Task: estimate the PBE result for monoclinic La4S5O (#8).
Answer: cell volume per atom 25.8 Å^3/atom

Q: What does r2SCAN give for cubic GaScO3 (#221)?
A: The cell volume per atom is 10.5 Å^3/atom.

Task: estimate the PET-OMat-S (machine-learned potential) result for monoclinic Nb2TaAsO10 (#6).
Answer: cell volume per atom 16.6 Å^3/atom

Q: What does LDA give for α-cristobalite germania (biaxially strained by +1.2% in the (001) plane)?
A: The cell volume per atom is 14.0 Å^3/atom.
As measured, unstrained GeO2 (P42/mnm) has a volume of 9.22 Å³/atom (diffraction).

Task: estimate the PBE+U result for HfO2 (P42/nmc).
Answer: cell volume per atom 11.4 Å^3/atom
As measured, HfO2 (P21/c) has a volume of 11.53 Å³/atom (diffraction).

Task: estimate the PBE result for kieserite-type MgH2SeO5 (#15) (uniaxial strain ∥ [010]: +1.5%).
Answer: cell volume per atom 11.3 Å^3/atom

Q: What does Stillinger-Weber (force field) give for Cd3HgS3Se (Pm)?
A: The cell volume per atom is 25.6 Å^3/atom.

Q: What does LDA give for AsI3 (R-3) (at 4 GPa)?
A: The cell volume per atom is 30.0 Å^3/atom.
Experimentally, AsI3 (R-3) at ambient pressure has a volume of 40.19 Å³/atom (diffraction).

Task: estimate the PBEsol result for monoclinic Al2Zr6CO (#12) (biaxially strained by +2.4% in the (001) plane).
Answer: cell volume per atom 17.8 Å^3/atom

Task: estimate the r2SCAN result for hexagonal diamond silicon.
Answer: cell volume per atom 20.1 Å^3/atom
As measured, Si (Fd-3m) has a volume of 20.02 Å³/atom (diffraction).

Q: What does PBEsol give for SrPbNb2O6 (P4/mmm)?
A: The cell volume per atom is 13.1 Å^3/atom.

Q: What does LDA give for zinc-blende gallium(III) arsenide?
A: The cell volume per atom is 22.2 Å^3/atom.
As measured, GaAs (F-43m) has a volume of 22.59 Å³/atom (diffraction).

Task: estimate the PBEsol result for tetragonal Fe2Ba3O5Te (#123).
Answer: cell volume per atom 17.5 Å^3/atom

Q: What does GFN1-xTB (tight binding) give for trigonal Si6C5Ge (#156) (at p = 1.5 GPa)?
A: The cell volume per atom is 13.2 Å^3/atom.

Task: estimate the PBE+D3(BJ) result for monoclinic ordered WSe1.25S0.75 (#8).
Answer: cell volume per atom 19.0 Å^3/atom

Q: What does Stillinger-Weber (force field) give for rhombohedral ordered ZnSe0.5Te0.5 (#160) (uniaxial strain ∥ [0001]: +1%)?
A: The cell volume per atom is 25.8 Å^3/atom.